Calculated properties

[PET-OMAD-S (machine-learned potential)] O3-NaRhO2 (remark: without LO-TO splitting): highest phonon wavenumber at q = 0 (without LO–TO splitting) = 511 cm^-1
[optB88-vdW] cubic Mg2Sn, (001) in-plane biaxial strain of -1.5%: DOS within ~0.2 eV of E_F = 0.071 states/eV per atom, strain energy = 3.189 meV/atom, direction-averaged in-plane stress σ_ip (positive for tension) = -1.391 GPa
[DFT-LDA] delafossite CuAlO2 (#166), at 2 GPa: cell volume per atom = 9.5 Å³/atom [experimental value: CuAlO2 (R-3m) at ambient pressure: volume = 10.04 Å³/atom (diffraction)]
[rigid-ion Morse (force field)] ZnO: cell volume per atom = 11.6 Å³/atom [experimental value: volume = 11.90 Å³/atom (298 K, diffraction)]
[vdW-DF2] hcp Li: DOS within ~0.2 eV of E_F = 0.487 states/eV per atom, average v_F = 7.585 10⁵ m/s
[GGA-PBEsol] PtAgCu2 (I-4m2): lowest zone-center optical phonon frequency (negative if imaginary) = 135.0 cm^-1, ρ_ab (phonon-limited, 300 K) = 3.383 micro-ohm cm, c-axis electron-phonon resistivity at 300 K = 3.364 micro-ohm cm, total EPC strength λ = 0.128, electronic mean free path at T = 300 K = 29.30 nm
[DFT-LDA] NbRe2 (#164): ρ × λ parallel to the c axis = 5.582 10⁻¹⁶ Ω m²
[HSE] Ag2InGaTe4 (#82) (remark: doubtful: it includes the strain energy of another functional's geometry): formation energy referenced to the I-42d phases of AgInTe2 and AgGaTe2 = 0.969 meV/atom